1. BAlAsSb (space group R3m): WC formation energy per atom 0.35 eV/atom
2. ZrSi3O8 (space group P-4m2), +3% (001) biaxial strain: DFT-r2SCAN computed bandgap 5.34 eV
3. GeSiO4 (space group C2), +1.6% (001) biaxial strain: SevenNet-l3i5 (machine-learned potential) atomic volume 16.8 Å3/atom
4. InGaSe2 (space group R3m): PBE+D3(BJ) a 3.895 Å, c-axis length 24.39 Å, ρ 5.323 g cm⁻³, ⟨dNN⟩ 2.570 Å
5. WRu2Al (space group Fm-3m): SevenNet-l3i5 (machine-learned potential) atomic volume 14.5 Å3/atom
6. WP2 (space group C2/m), +1.6% axial strain in the [010] direction: DFT-PBEsol a 8.457 Å, b lattice parameter 3.201 Å, c-axis length 7.424 Å, ρ 9.310 g cm⁻³, ⟨dNN⟩ 2.384 Å, shortest P nearest-neighbour distance 2.195 Å [experiment: WP2 (alpha, monoclinic OsGe2-type, C2/m): a = 8.49, b = 3.162, c = 7.456 Å (single crystal, single-crystal X-ray diffraction, on the paper's own axes); unstrained WP2 (α, C2/m): density 9.3 g/cm³]
7. beta-Si3N4 (space group P63/m), -0.75% biaxial strain in the (0001) plane: GFN1-xTB (tight binding) computed bandgap 5.05 eV [experiment: unstrained Si3N4 (amorphous): band gap 5.0 eV (stoichiometric)]
8. CsNbSe3 (space group Pm-3m): HSEsol computed bandgap 0.00 eV